First-principles data

In the lab, KHSO4 (Pbca) shows a volume of 13.95 Å³/atom (diffraction). Calculations on KHSO₄ (P2₁, No. 4) with r²SCAN+rVV10 yield a volume per atom of 13 A^3/atom.
With DFT-HSE06, we obtain for ZrHfSr₂O₆ (P2₁/c, No. 14) a calculated direct band gap of 5.60 eV.
With DFT-r2SCAN, we obtain for Rb₂S (Pbcm, No. 57) a calculated direct band gap of 2.27 eV.
As measured, Mn3Si (Fm-3m) has a density of 6.72 g/cm³. With DFT-PBE, we obtain for Mn3Si (Fm-3m) a ρ_calc of 7.13 g/cc, an energy relative to competing phases of -48 meV atom⁻¹, an E_coh of 4.37 eV atom⁻¹ and a density of states at the Fermi energy of 0.68 per eV per atom.
Calculations on Fe₃Ba₂O₆Te (P4₂/mmc, No. 131) with DFT-r2SCAN yield a formation enthalpy of -2.1 eV atom⁻¹.
Calculations on pyrochlore Os₂Cd₂O₇ with a Pourbaix diagram (r²SCAN, with tabulated energies of ions and oxides) yield a worst-case fractional loss of atoms other than oxygen and hydrogen by dissolution or gas release in the window pH 5 to 9, 0.6 to 1 V of 100 %, a product-to-parent volume ratio for oxygen-bearing solids formed at the maximum decomposition driving force over pH 5 to 9 and 0.6 to 1 V of 0.0, a largest thermodynamic driving force for aqueous decomposition ΔG_pbx from 0.6 to 1 V at pH 5 to 9 of 0.12 eV atom⁻¹ and a log₁₀ S_max (solubility S in mol kg⁻¹, pH 5 to 9, E = 0.6 to 1 V) of 0.00.
With DFT-r2SCAN, we obtain for Na2Au6Zn11 (R-3m) a net spin moment of 0.0 Bohr magnetons per atom.
With r²SCANh, we obtain for Ra2AcSbO6 (R-3) a net spin moment of 0.0 Bohr magnetons per atom.
In experiments on CsCaCl3 (Pm-3m), the density is 2.9 g/cm³. With r²SCAN+rVV10, we obtain for CsCaCl3 (R-3) a ρ_calc of 2.71 g/cc and an E_coh of 4.00 eV atom⁻¹.
With DFT-PBE, we obtain for Cu₃Os₂Ru₄ (P3̄m1, No. 164) a volume per atom of 14 A^3/atom.
With DFT-r2SCAN, we obtain for Pt₃Ni₃GeSi₂ (P6̄2m, No. 189) (spin-restricted) a K_0 of 219 GPa.
Calculations on Fe₂Li₃O₅ (P1̄, No. 2) with r²SCAN+U yield a ρ_calc of 4.05 g/cc and an energy relative to competing phases of 18 meV atom⁻¹.
As measured, CrYO3 (Pnma) has an ordered moment of 2.96 μB (for Cr, 4.2 K). With PBE+U, we obtain for perovskite CrYO₃ a highest magnetic moment on any atom of 2.41 μ_B, a magnetisation μ_0M of 0.00 T and a magnetic energy difference ΔE = E_other − E_FM (lowest-energy other order) of -13 meV per magnetic atom.
With DFT-r2SCAN, we obtain for Na₃LaO₄ (P6₃/mmc, No. 194) a volume per atom of 14 A^3/atom.
Measurements on CsH (Fm-3m) find a volume of 32.40 Å³/atom (diffraction). Calculations on B2 CsH with DFT-r2SCAN yield a volume per atom of 28 A^3/atom.
With r²SCAN+rVV10, we obtain for Fe₂RbCsTe₄ (P2/c, No. 13) a volume per atom of 36 A^3/atom.
With DFT-r2SCAN, we obtain for Pt₄Ru₄Sb (I4₁/amd, No. 141) a shear modulus G of 111.6 GPa and a Young's modulus of elasticity of 289 GPa.
With DFT-PBE, we obtain for LaSrON (P2₁/c, No. 14) a formation enthalpy of -2.0 eV atom⁻¹.
With DFT-r2SCAN, we obtain for OsSnCrO₆ (P4₂nm, No. 102) a volume per atom of 11 A^3/atom.
With DFT-r2SCAN, we obtain for W₂Ti₂N₃ (R3̄m, No. 166) a shear modulus G of 171.6 GPa and a Young's modulus of elasticity of 439 GPa.
Calculations on CsAuCl3 (P42/n) with r²SCAN+rVV10 yield a net spin moment of 0.0 Bohr magnetons per atom.
With DFT-PBE, we obtain for La2PuCu2 (P4/mbm) a net spin moment of 0.0 Bohr magnetons per atom.
With DFT-HSE06, we obtain for LaAgRb₂Br₆ (Fm3̄m, No. 225) a volume per atom of 38 A^3/atom.
With DFT-r2SCAN, we obtain for Zn₃CdTe₄ (P4̄m2, No. 115) a ρ_calc of 5.64 g/cc, an energy relative to competing phases of 9 meV atom⁻¹ and an E_coh of 2.38 eV atom⁻¹.
Calculations on Ga₃V₂ (P4/m, No. 83) with DFT-r2SCAN yield a K_0 of 147 GPa.
Calculations on SrCa4Mg4In (P4/m) with DFT-r2SCAN yield a net spin moment of 0.0 Bohr magnetons per atom.
Calculations on Rb11Ni4Te3O19 (P1) with r²SCAN+U (remark: the magnetic order is undecided) yield a net spin moment of 0.1 Bohr magnetons per atom.
Calculations on FeKF₅ (C2/c, No. 15) with r²SCAN+U yield a net spin moment of 0.0 Bohr magnetons per atom.
Calculations on YbNaSi₂O₆ (C2/c, No. 15) (U: 5, valence: 3) with r²SCAN+U, with Yb³⁺ and U = 5 eV yield an energy position of the topmost occupied 4f state from r²SCAN+U of -2.3 eV and a lowest-lying empty 4f level position calculated with r2SCAN + Hubbard U of 3.6 eV.
With DFT-r2SCAN, we obtain for CsCl-type RhLu a shear modulus G of 56 GPa and a Young's modulus of elasticity of 148 GPa.
Experiment gives Bi2O3 (P-421c) a volume of 16.91 Å³/atom (diffraction). With r²SCAN+rVV10, we obtain for HP-Bi₂O₃ (P31c, No. 159) a volume per atom of 15 A^3/atom.
In experiments on Li2Se (Fm-3m), the density is 2.91 g/cm³. Calculations on antifluorite Li₂Se with DFT-HSE06 yield a calculated direct band gap of 4.41 eV, a ρ_calc of 2.89 g/cc and an energy relative to competing phases of -326 meV atom⁻¹.